First-principles data

GaAs, (110) face, 12.2 Å thick film / PBE / VBM depth below vacuum: 4.90 eV; vs lab value: ionisation energy = 5.47 eV ((110) face, 300 K, photoelectric threshold)
Sn2GeSeTe2 [P3m1, #156], (11-20) face, 6.4 Å thick film / SCAN / VBM depth below vacuum: 4.64 eV
ordered GeS0.5Se0.5, neutral S_Se in a sheet, supercell of 36 atoms / PBEsol / VBM depth below vacuum: 4.43 eV
HfPtS4 [P2/m, #10], free-standing 2D crystal, thickness of 3 layers / r²SCAN+rVV10 (remark: doubtful: the cells may differ in a second way, such as a distortion that only some of them made, so their differences needn't come from the stated change) / VBM depth below vacuum: 6.30 eV
LiBr, (001) thin film, t ≈ 14 Å, outermost Li atoms replaced with Na / PBE+D3(BJ) / VBM depth below vacuum: 6.09 eV
ordered In0.5Ga0.5Se [P-3m1, #164], free-standing 2D crystal, thickness of 3 layers / r²SCAN+D3(BJ) (remark: doubtful) / VBM depth below vacuum: 5.81 eV
ordered W0.5Mo0.5Te2 [Pmmn, #59], free-standing 2D crystal, 1L / HSE06@PBE / VBM depth below vacuum: 4.86 eV
HfSn2Se6 [C2/m], sheet, 2 layers / PBE / VBM depth below vacuum: 5.90 eV
ordered InP0.6Sb0.4 [R3m, #160], (11-20) face, 8.7 Å thick film / PBE+D3(BJ) / VBM depth below vacuum: 4.89 eV
ordered LiTa0.5Nb0.5O3 [R-3, #148], (11-20) face, 10.3 Å thick film / HSE06@PBE / VBM depth below vacuum: 8.19 eV
thortveitite-type Mg2As2O7 [C2/m, #12], (110) face, 10.4 Å thick film / r²SCAN / VBM depth below vacuum: 8.04 eV
CdZnCl2Br2 [Cm], sheet, 1 layer / r²SCAN+D3(BJ) / VBM depth below vacuum: 7.57 eV
GeSiO4 [I41md], (110) surface, 4.3 Å film / HSE06@PBE / VBM depth below vacuum: 10.05 eV
ordered Mg0.5Zn0.5O [R3m, #160], (11-20) face, 9.8 Å thick film / HSEsol / VBM depth below vacuum: 6.80 eV
wurtzite CdSe, (11-20) face, 8.6 Å thick film / PBEsol+D3(BJ) / VBM depth below vacuum: 5.88 eV; vs lab value: CdSe (P63mc): ionisation energy = 6.62 eV (photoemission)
orthorhombic tridymite (SiO2) [C222_1, #20], (110) face, 4.4 Å thick film / PBE / VBM depth below vacuum: 8.34 eV; vs lab value: SiO2 (amorphous): ionisation energy = 9.4 eV
ordered InTe0.5S0.5 [Pmn2_1, #31], (100) face, 4.2 Å thick film / r²SCAN+rVV10 / VBM depth below vacuum: 5.51 eV
MgO, (110) face, 14.9 Å thick film / PBE / VBM depth below vacuum: 4.66 eV; vs lab value: MgO (Fm-3m): ionisation energy = 9.1 eV (UPS)
ScAgS2 [R3m, #160], (11-20) face, 3.7 Å thick film / PBE / VBM depth below vacuum: 5.81 eV
PbSnO2 [P4/nmm, #129], free-standing 2D crystal, thickness of 3 layers / PBE0@PBE (remark: doubtful) / VBM depth below vacuum: 4.25 eV
ordered Ga0.8Al0.2Sb [R3m, #160], (11-20) face, 4.3 Å thick film / PBE / VBM depth below vacuum: 4.71 eV
ordered ZnS0.5Se0.5 [R3m, #160], (11-20) face, 7.9 Å thick film / PBE / VBM depth below vacuum: 5.90 eV
GeSb2Te4 [R3m], sheet, 1 layer / SCAN (remark: doubtful) / VBM depth below vacuum: 4.68 eV
BiSbTe3, neutral Te vacancy (next to 1 Bi and 2 Sb) in a sheet, 20-atom cell / revPBE+D3(BJ) (remark: doubtful) / VBM depth below vacuum: 4.51 eV